ordered In$_{0.5}$Ga$_{0.5}$ (Aem2) (+1.2% uniaxial strain parallel to [001]) was studied in PBE, where its cell volume per atom equals 25 Å^3/atom. Within PBE, antifluorite magnesium plumbide ((001) biaxial strain, ε = -0.75%) is found to have a cell volume per atom of 27 Å^3/atom. Measurements on unstrained Mg2Pb (Fm-3m) find a volume of 26.62 Å³/atom (diffraction). NiZr$_{3}$Si$_{3}$ (C2/m) was studied in PBE, where its cell volume per atom equals 17 Å^3/atom. Mo$_{2}$W$_{2}$Nb$_{3}$ (Fmm2) ((001) biaxial strain, ε = +2.25%) was studied in r²SCAN, where its cell volume per atom equals 17 Å^3/atom. Within rev-vdW-DF2, Cu$_{2}$SeBr$_{2}$ (Pmmm) is found to have a cell volume per atom of 26 Å^3/atom. Within rSCAN, Al$_{2}$Y$_{3}$BN$_{6}$ (P3m1) is found to have a cell volume per atom of 14 Å^3/atom. InSc$_{2}$N$_{3}$ (P-3m1) was studied in SevenNet-0 (machine-learned potential), where its cell volume per atom equals 12 Å^3/atom. Within MS2, Ti$_{2}$PbBaO$_{6}$ (P4mm) (remark: doubtful) is found to have a cell volume per atom of 12 Å^3/atom. Ga3N2As (P3m1) (-1% biaxial strain in the (0001) plane) was studied in PBEsol, where its cell volume per atom equals 14 Å^3/atom. Within PBE, ZrMoN$_{2}$ (P4/mmm) is found to have a cell volume per atom of 11 Å^3/atom. Within PBE, Cd3In2GeO8 (Cm) is found to have a cell volume per atom of 14 Å^3/atom. Within r2SCAN+rVV10, boron nitride (Fm-3m) is found to have a cell volume per atom of 5 Å^3/atom. Measurements on BN (F-43m) find a volume of 5.91 Å³/atom (diffraction). Within PET-OMat-S (machine-learned potential), NbTaK$_{2}$O$_{6}$ (P4/mmm) (+1.5% uniaxial strain parallel to [100]) is found to have a cell volume per atom of 13 Å^3/atom. HfPtSe4 (C2/m) (-2.4% biaxial strain in the (100) plane) was studied in LDA, where its cell volume per atom equals 22 Å^3/atom. NiRuSi$_{2}$ (P2$_{1}$) ((001) biaxial strain, ε = +1%) was studied in PBEsol, where its cell volume per atom equals 12 Å^3/atom. Cd4HgSe2Te3 (Imm2) was studied in PET-OMAD-S (machine-learned potential), where its cell volume per atom equals 32 Å^3/atom. Within PBE, B2 MgAu is found to have a cell volume per atom of 18 Å^3/atom. Experimentally, it has a volume of 17.31 Å³/atom (diffraction). Sn$_{2}$Ba$_{2}$Se$_{3}$Te$_{3}$ (P-6m2) (external pressure of 2 GPa) was studied in SevenNet-l3i5 (machine-learned potential), where its cell volume per atom equals 32 Å^3/atom. Within MACE-MPA-0 (machine-learned potential), Nb$_{2}$SnPb$_{3}$O$_{9}$ (P4/mmm) is found to have a cell volume per atom of 14 Å^3/atom. Within PBE, TaSbO$_{5}$ (I4mm) (external pressure of 10 GPa) is found to have a cell volume per atom of 17 Å^3/atom. Within rigid-ion Morse (force field), titanium orthosilicate (Cmmm) (-1% uniaxial strain parallel to [001]) is found to have a cell volume per atom of 9 Å^3/atom. Within PET-MAD-S 1.6 (machine-learned potential), Al$_{6}$GaInN$_{8}$ (Pm) is found to have a cell volume per atom of 11 Å^3/atom. Within MACE-MPA-0+D3(BJ) (machine-learned potential), B$_{2}$AsSb (R3m) (-2% uniaxial strain parallel to [0001]) is found to have a cell volume per atom of 16 Å^3/atom. clinopyroxene magnesium metagermanate was studied in SevenNet-0 (machine-learned potential), where its cell volume per atom equals 11 Å^3/atom. When it is measured, the volume is 10.88 Å³/atom (293 K, diffraction).